Simulation summary

Within MS2, CaCdF4 in P4/mmm (biaxially strained by +1.6% in the (100) plane) is found to have a hole conductivity effective mass (directional harmonic mean) of 2.041 m0.

VSn3S4Se4 in P-3m1 (uniaxially strained by -2% along [1-100]) was studied in PBE+D3(BJ), where its average lateral strain equals 0.656 %.

LiNiO2 in P4/mmm (+1.5% biaxial strain in the (110) plane) was studied in SevenNet-0 (machine-learned potential), where its average volume per atom equals 9 A^3/atom.

Within r²SCAN, TiAu in Pm-3m (same cell size and shape as TiZn) is found to have a N(E) within ~0.2 eV of E_F of 0.762 states/eV per atom, a mean Fermi velocity ⟨v_F⟩ of 3.662 10⁵ m/s, a spin polarization P close to the Fermi level of 16.23 %, a VRH shear modulus G of 43.85 GPa, a Young's modulus (Voigt–Reuss–Hill average) of 124.5 GPa and an elastic stiffness constant C11 of 268.3 GPa.

Within non-SCC DFTB (tight binding), SiO2 in I4/mmm (biaxially strained by +0.5% in the (001) plane) is found to have an E_strained − E_unstrained of 0.463 meV per atom and a mean biaxial stress (tension positive) of 0.892 GPa.

Within r²SCAN, Ru2CuAl6 in C2/m (+4.5% shear deformation between [010] and [100]) is found to have an average distance from each atom to its closest neighbor of 2.532 Å, a smallest first-neighbour distance of aluminum of 2.506 Å and a largest Al–ligand distance in the first coordination shell of 3.180 Å.

SrFBr in P63/mmc was studied in GGA-PBEsol, where its average volume per atom equals 22 A^3/atom.

Within SevenNet-0 (machine-learned potential), Ge6S5Se in P2/m is found to have a lowest optical-branch frequency at the BZ center (negative for an imaginary mode) of -147.8 cm-1.

zinc-blende SiGe in F-43m was studied in HSE06@PBE, where its theoretical direct band gap equals 2.509 eV.

Pt3PdGe2Si2 in Pm (uniaxial [100] strain of +1.6%, laterally clamped) was studied in r²SCAN+rVV10, where its N(E) within ~0.2 eV of E_F equals 0.241 states/eV per atom.

Ba2PTaO6 in P4/mmm was studied in r²SCAN (remark: doubtful), where its c-axis length equals 8.359 Å.

An ultrathin sheet of ZnWO4 (ε_biax = +2% in plane) was studied in PET-OMAD-S (machine-learned potential), where its E_strained − E_unstrained equals 7.517 meV per atom and its average in-plane stress σ_2D (+ tensile, − compressive) equals 3.091 N/m.

spinel CdAl2S4 was studied in GGA-PBEsol, where its theoretical E_gap equals 2.5 eV. When CdAl2S4 (I-4) is measured, the band gap is 3.82 eV (single crystal, 295 K, transmittance and reflectance).

Within GGA-PBE, ZrSnS4 in P-4m2 is found to have a lowest optical-branch frequency at the BZ center (negative for an imaginary mode) of 54.19 cm-1.

Li8VO6 in R-3 (+2% biaxial strain in the (0001) plane) was studied in GGA-PBE (remark: doubtful), where its N(E) within ~0.4 eV of E_F equals 0.234 states/eV per atom and its spin polarization P close to the Fermi level equals 99.31 %.

Within r²SCAN, In3AlN4 in Cm (-1.5% biaxial strain in the (001) plane) is found to have a conduction-band effective mass of 0.11 m0.